BEEF-vdW gives WAlS4 (Cmmm) a density of electronic states g(E) within roughly 0.2 eV on either side of the Fermi level of 0.633 states/eV per atom.
vdW-DF-C09 predicts that CrPd2Zn6 (C2/m) (on the lattice of CrPd2Au6) has a density of electronic states g(E) within roughly 0.2 eV on either side of the Fermi level of 0.391 states/eV per atom, a spin polarisation in the vicinity of the Fermi level of 6.92 % and a largest local magnetic moment (spin contribution) of 3.736 μB.
r²SCAN+rVV10 gives PbSnO3 (C2/m) a volume of 15.2 Å³ per atom. In the lab, PbSnO3 (Fd-3m) shows a volume of 15.39 Å³/atom (diffraction).
PBEsol gives Ti2MnAu2CoAl2 (P-4m2) (remark: doubtful) a volume of 14.1 Å³ per atom.
PBEsol predicts that CoNi4Au3 (Cmmm) has a volume of 12.9 Å³ per atom.
r²SCAN+rVV10 predicts that TiHf2S6 (P-31m) has a D_calc of 5.174 g/cm^3, an average nearest-neighbor distance ⟨d_NN⟩ of 2.466 Å, a lattice parameter a of 6.163 Å, a c of 5.827 Å and an average distance from the Hf site to its 6 nearest neighbors of 2.526 Å.
PET-OMAD-S (machine-learned potential) predicts that Nb7C2N5 (Immm) (-2% biaxial strain in the (010) plane) has a total energy per atom referenced to zero strain of 18.25 meV/atom and a mean in-plane stress (negative in compression) of -14.42 GPa.
r2SCAN predicts that Ti2TaV3C4 (P-3m1) (at 8 GPa) has a density of electronic states g(E) within roughly 0.2 eV on either side of the Fermi level of 0.437 states/eV per atom, a spin polarisation in the vicinity of the Fermi level of 16.00 % and a largest local magnetic moment (spin contribution) of 0.785 μB.
r2SCAN gives FeCu9Zn2 (P4/mmm) a computed electronic band gap of 0.00 eV.
PBEsol gives Mn2CoIn (F-43m) (+2.4% biaxial strain in the (001) plane) (remark: doubtful) a density of electronic states g(E) within roughly 0.2 eV on either side of the Fermi level of 0.687 states/eV per atom, an average band velocity magnitude at E_F of 1.873 10⁵ m/s, a spin polarisation in the vicinity of the Fermi level of -2.60 %, a largest local magnetic moment (spin contribution) of 3.153 μB, a magnetocrystalline anisotropy energy (positive for an easy axis) of -0.033 meV/atom and a magnetocrystalline anisotropy energy per unit volume (positive values favor an easy axis) of -0.396 MJ/m³.
LAK gives CrSn2 (P6222) a density of electronic states g(E) within roughly 0.2 eV on either side of the Fermi level of 0.584 states/eV per atom, a spin polarisation in the vicinity of the Fermi level of -2.05 % and a largest local magnetic moment (spin contribution) of 3.825 μB.
HSE06 gives Na2PbBr4 (C2/m) an average distance from the Na site to its 7 nearest neighbors of 3.237 Å.
MACE-MPA-0 (machine-learned potential) gives Cr3Sn (Pm-3n) an incompressibility of 166 GPa.
SevenNet-0 (machine-learned potential) gives Ti3MoCu3 (R3m) (remark: doubtful: it relaxed to a cell whose proportions differ from the given one's by over 8%) a volume of 14.7 Å³ per atom.
PBEsol gives orthorhombic inverse perovskite Sr3SiO (+1.2% biaxial strain in the (001) plane) a harmonic mean of the directional hole effective masses of 0.189 m_e, a total energy per atom referenced to zero strain of 1.967 meV/atom and a mean in-plane stress (negative in compression) of 1.079 GPa.
HLE17 gives HfMoZr4N6 (Pm) (-1.2% uniaxial strain along [001]) a computed electronic band gap of 0.00 eV.
DD-RSH-CAM predicts that CsNaBi2Ti4O12 (Amm2) (-1.5% biaxial strain in the (001) plane) has a computed lowest direct bandgap of 5.267 eV.
rVV10 predicts that C6H10Cl4N4Sn (P-1) (at 2 GPa) has a volume of 12.0 Å³ per atom.
LDA (VWN) predicts that Tl2SnSeTe (P21/m) has a computed lowest direct bandgap of 0.550 eV.
LDA gives KMnF3 (I4/mcm) (+3% uniaxial strain along [001]) (remark: not the ground state) a largest local magnetic moment (spin contribution) of 4.426 μB, a magnetocrystalline anisotropy energy (positive for an easy axis) of -0.007 meV/atom, a magnetocrystalline anisotropy energy per unit volume (positive values favor an easy axis) of -0.079 MJ/m³, an orbital magnetic moment of the most magnetic element of 0.004 μB, a total energy per atom referenced to zero strain of 3.359 meV/atom and a longitudinal stress in uniaxial tension (+) or compression (−) of 2.774 GPa. In experiments on KMnF3 (Pnma), the ordered moment is 4.8 μB (for Mn, give or take 0.2, at 10 K, by neutron diffraction, on a powder).
PBEsol predicts that Mg4TeSeS10 (P-1) has a density of electronic states g(E) within roughly 0.4 eV on either side of the Fermi level of 0.241 states/eV per atom.
r2SCAN predicts that Pb3Sn3S4Se2 (P3m1) (-2% uniaxial strain along [11-20]) has a longitudinal stress in uniaxial tension (+) or compression (−) of -1.046 GPa.
r2SCAN predicts that cubic perovskite CsHgCl3 has a D_calc of 4.823 g/cm^3, an average nearest-neighbor distance ⟨d_NN⟩ of 2.886 Å, a lattice parameter a of 5.330 Å and an average distance from the Hg site to its 6 nearest neighbors of 2.665 Å. Experimentally, it has a = 5.44 Å (perovskite).
N12 predicts that VO (F-43m) (remark: not the ground state; doubtful) has an E_f of -1.54 eV/atom. Experiment gives VO (face-centred cubic, Fm-3m) a formation enthalpy of -431.8 kJ/mol, or -2.238 eV/atom (298 K).